Crystal	Space group	Case	Method	Remark	Result	measured
orthorhombic LiCaCl3	Cmc21	-	HSE06+BSE	-	binding energy of the lowest Q = 0 exciton 1.125 eV; lowest bright exciton energy 5.952 eV; refractive index at 589 nm including excitonic effects 1.883	-
rhombohedral GdInSe2	R-3m	-	WC	-	magnetic moment 1.75 μ_B/atom	-
V2GaC	P63/mmc	-	HSE06	-	mean atomic volume 11.6 A^3/atom	-
orthorhombic AlO	Imm2	-	HSE06	-	ρ 2.450 g cm⁻³; avg. NN distance r_NN 1.807 Å; lattice parameter a 2.950 Å; b 8.277 Å; lattice parameter c 4.771 Å; mean distance d_avg of the 3 nearest atoms from the Al site 1.811 Å	-
wurtz-stannite Ag2HgGeS4	Pmn21	-	HSE06	-	ΔE_f -0.31 eV per atom	-
monoclinic GeO2	C2/m	-	r²SCAN	-	mean atomic volume 21.5 A^3/atom	GeO2 (P42/mnm): volume 9.26 Å³/atom (diffraction)
trigonal Zr5Se6Te4	P-3m1	+0.5% (0001) biaxial strain	HSE06	-	mean density of states in a window of roughly ±0.4 eV centred on E_F 0.175 states/eV per atom	-
trigonal In5GaSb6	P3m1	-	PBEsol	-	mean atomic volume 33.6 A^3/atom	-
orthorhombic SrCaPb	Pnma	[010]–[001] shear strain: +1.2%	r²SCAN	-	avg. NN distance r_NN 3.303 Å; shortest Sr nearest-neighbour distance 3.488 Å; maximum first-shell Sr–neighbour separation r_max 4.007 Å	-
monoclinic C7H8N4Te	P21	-	MACE-MPA-0+D3(BJ) (machine-learned potential)	-	lowest optical phonon frequency at Γ (imaginary shown as negative) 39.22 1/cm	-
tetragonal Na3AlF6	I4/mmm	-	DD-PBE0	-	theoretical bandgap energy 11.87 eV	-
trigonal In3AlP2As2	P3m1	-	HSE06	-	mean atomic volume 25.6 A^3/atom	-
cubic La3Li3Sb4	I-43d	-	GW (G0W0 from HSE06)	-	theoretical lowest direct bandgap 0.559 eV	-
BaLuP2O8	P-3m1	at 4 GPa	r²SCAN+SOC	-	mean density of states in a window of roughly ±0.4 eV centred on E_F 0.794 states/eV per atom	-
triclinic Zr2CrWTa4C8	P-1	+3% (001) biaxial strain	vdW-DF-cx	-	magnetic moment 0.12 μ_B/atom	-
trigonal Y2S3	P-3m1	-	LDA+SOC	-	single-crystal elastic constant C33 91.18 GPa; single-crystal elastic constant C44 47.67 GPa; VRH Poisson's ratio 0.379; longitudinal sound speed in the polycrystalline material 5.021 km s⁻¹; polycrystalline transverse sound velocity 2.217 km s⁻¹; θ_D from elastic constants 266.1 K	-
Cs2CuSnTeSe3	Cm	-	HSE06	-	mean atomic volume 34.8 A^3/atom	-
cubic Cs2TlRhCl6	Fm-3m	-	PET-OMAD-S+D3(BJ) (machine-learned potential)	-	longitudinal sound speed in the polycrystalline material 3.069 km s⁻¹; polycrystalline transverse sound velocity 1.628 km s⁻¹; θ_D from elastic constants 178.9 K	-
monoclinic CsTiSe2	C2/c	-3% (100) biaxial strain	B3LYP	-	maximum atom-resolved spin moment 0.886 μB	-
tetragonal Ti2CrIr2CuGa2	P-4m2	-	SevenNet-l3i5 (machine-learned potential)	without LO-TO splitting	highest-frequency Γ mode without LO–TO splitting 258 1/cm	-
tetragonal LuScCu2O2Se2	P4mm	under 5 GPa	HSE06	-	lattice parameter a 3.714 Å; lattice parameter c 8.554 Å; ρ 7.556 g cm⁻³; avg. NN distance r_NN 2.291 Å; shortest Lu nearest-neighbour distance 2.185 Å; maximum first-shell Lu–neighbour separation r_max 2.185 Å	-
Y4InTe2S	I4/mmm	-	HSE06	-	theoretical bandgap energy 0.00 eV	-
triclinic C3S8	P-1	-	rVV10	without LO-TO splitting	highest-frequency Γ mode without LO–TO splitting 1392 1/cm	-
hexagonal BaAuP	P-6m2	-	PBEsol	-	mean atomic volume 24.8 A^3/atom	-
tetragonal Al3Cu4	I4/mmm	-	MACE-MPA-0 (machine-learned potential)	-	single-crystal elastic constant C11 89.35 GPa; single-crystal elastic constant C12 113.3 GPa; single-crystal elastic constant C13 100.5 GPa; single-crystal elastic constant C33 195.0 GPa; single-crystal elastic constant C44 79.25 GPa	-
N-Nb2O5	-	+3% (100) biaxial strain	HISS	-	conduction-band effective mass 0.68 m_e	unstrained Nb2O5 (phase not stated): electron mass 3 m_e (density-of-states)
cubic Ba2IrO6	Fm-3m	+4.5% (110) biaxial strain	r²SCAN	doubtful	shortest O nearest-neighbour distance 1.861 Å; maximum first-shell O–neighbour separation r_max 1.882 Å	-
tetragonal PbCuSeF	P4/nmm	-	LDA	-	hole effective mass (harmonic mean over directions) 0.804 m_e	-
monoclinic GaAlBAs3	Cm	-	r²SCAN	doubtful	conduction-band effective mass 0.27 m_e	-
L12 TiPt3	Pm-3m	+1% uniaxial strain along [001], other dimensions held	optB88-vdW	-	E(ε) − E(0) 1.542 meV per atom; σ_uniaxial (tensile > 0) 3.288 GPa	-
B2 VRu	-	uniaxial [111] strain of +1.2%	AM05	-	mean atomic volume 13.1 A^3/atom	unstrained VRu (Pm-3m): volume 13.50 Å³/atom (diffraction)
orthorhombic Cr4AlGa	Cmmm	-	LDA	-	theoretical bandgap energy 0.00 eV	-